{"formula": "trigonal Pd2ScLaGe2", "sg": "P-3m1, no. 164", "case": "(01-12) facet", "xc": "r2SCAN", "work function φ [eV]": 3.4}
{"formula": "AcIr3Ga2", "sg": "P6/mmm", "case": "(10-11) surface", "xc": "r2SCAN", "work function φ [eV]": 4.3}
{"formula": "Zr5NiSb9", "sg": "P4/n", "case": "(130) surface, no spin", "xc": "r2SCAN", "work function φ [eV]": 4.5}
{"formula": "1T-platinum ditelluride", "case": "(0001) facet", "xc": "vdW-DF-cx", "work function φ [eV]": 4.5, "experiment": "PtTe2 (1T, P-3m1): work function = 4.65 eV (single crystal, (001) face, ultraviolet photoelectron spectroscopy)"}
{"formula": "Sr3Pt4In4", "sg": "Immm", "case": "(114) surface", "xc": "r2SCAN", "work function φ [eV]": 3.4}
{"formula": "monoclinic Sc3S4", "sg": "C2/m, no. 12", "case": "(31-1) facet", "xc": "r2SCAN", "work function φ [eV]": 3.6}
{"formula": "L12 SnPd3", "case": "(111) facet", "xc": "r2SCAN", "work function φ [eV]": 4.7}
{"formula": "B2 ZrCo", "sg": "Pm-3m", "case": "(210) surface", "xc": "r2SCAN", "work function φ [eV]": 3.9}
{"formula": "tetragonal NbZrN2", "sg": "P4/mmm, no. 123", "case": "(110) facet", "xc": "r²SCAN+rVV10", "work function φ [eV]": 2.6}
{"formula": "V6O13", "sg": "C2/m", "case": "(001) surface", "xc": "r2SCAN", "work function φ [eV]": 5.2}
{"formula": "SrPt4As6", "sg": "C2/c", "case": "(010) surface", "xc": "r2SCAN", "work function φ [eV]": 4.6}
{"formula": "orthorhombic Ga2Pt2Ca3", "sg": "Pbcm, no. 57", "case": "(100) facet", "xc": "r2SCAN", "work function φ [eV]": 2.9}
{"formula": "tetragonal Zn4Ir", "sg": "I4/m, no. 87", "case": "(110) facet", "xc": "r2SCAN", "work function φ [eV]": 3.7}
{"formula": "GdMg2Au", "sg": "Cmcm", "case": "(010) surface", "xc": "r2SCAN", "work function φ [eV]": 2.9}
{"formula": "cubic SnNi2Gd", "sg": "Fm-3m, no. 225", "case": "(110) facet", "xc": "r2SCAN", "work function φ [eV]": 3.1}
{"formula": "tetragonal Mo2Si", "sg": "I4/mcm, no. 140", "case": "(101) facet", "xc": "r2SCAN", "work function φ [eV]": 4.3}